Simulation summary

Formula	Symmetry	System	Method	Mean atomic volume [Å³ per atom]	lab value
Mg4Pt3AuGa2	C2	(001) biaxial strain, ε = +3%	hybrid DFT (HSE06)	18.4	-
Zr2InN MAX phase	-	under uniaxial strain of +0.75% in the [0001] direction	DFT (r2SCAN)	17.5	-
ZrPtSi2	R-3m	-	DFT (LDA)	15.9	-
Zr2IrCo3	R-3m	-	PET-OMat-S (machine-learned potential)	14.6	-
MgTi2Au3	P4/mmm	-	HISS	17.3	-
K4CdP2	R-3m	-	DFT (r2SCAN)	36.1	-
BaAuZnGa2	I-4m2	-	DFT (PBEsol)	21.8	-
C5N4	R3c	under 1 GPa	rVV10	13.1	-
TiMoN	P4/nmm	-	optB88-vdW	12.0	-
TiV2SiC4	P3m1	-	DFT (PBEsol)	11.4	-
GeAs	I4mm	-	DFT (r2SCAN)	20.4	-
In2GaAlSb4	I-42m	-	DFT (LDA)	31.1	-
Ti4PbGe	P-6m2	-	DFT (r2SCAN)	17.3	-
Ga2Al2N3P	Cmm2	(001) biaxial strain, ε = +0.5%	MS0	13.0	-
V3Ni2	I4/mmm	under uniaxial strain of +2% in the [001] direction	PET-OMat-S (machine-learned potential)	12.3	-
wurtzite BP	P63mc	-	GFN1-xTB (tight binding)	12.0	BP (F-43m): volume = 11.68 Å³/atom (diffraction)
Y2CuZnAs2O2	P-4m2	-	DFT (LDA)	15.8	-
InGaAlP3	Cc	-	DFT (LDA)	21.4	-
chalcopyrite ZnSiAs2	I-42d	under 1.5 GPa	DFT (PBEsol)	21.0	-
CdGeN2	I-42d	-	hybrid DFT (HSE06)	13.0	-
BaSr5Ni2O8	C2	-	rigid-ion Morse (force field)	16.5	-
KHS	P21/m	-	hybrid DFT (HSE06)	23.8	-
CaSiO3	Cmcm	-	DFT (PBEsol)	9.3	CaSiO3 (P-1): volume = 13.23 Å³/atom (diffraction)
BaHfV2O8	P-3m1	(10-10) biaxial strain, ε = +1%	PET-MAD-S 1.6 (machine-learned potential)	16.8	-
Fe6CoNi3	Amm2	-	DFT (PBEsol)	10.8	-
TiNiCuZn	F-43m	-	r²SCAN-L	12.9	-
Sn2SiGe5	Cm	-	GFN1-xTB (tight binding)	25.7	-
CaSeS	Cmcm	-	vdW-DF3-opt1	23.7	-
CrB-type YGe	-	-	r²SCAN+SOC	22.7	-
Ba2SH2	I4/mmm	-	B1WC	21.8	-
Ga3VO7	R3m	(11-20) biaxial strain, ε = +2%	GFN1-xTB (tight binding)	12.1	-
TlNbOBr4	C2	-	r²SCAN+rVV10	27.0	-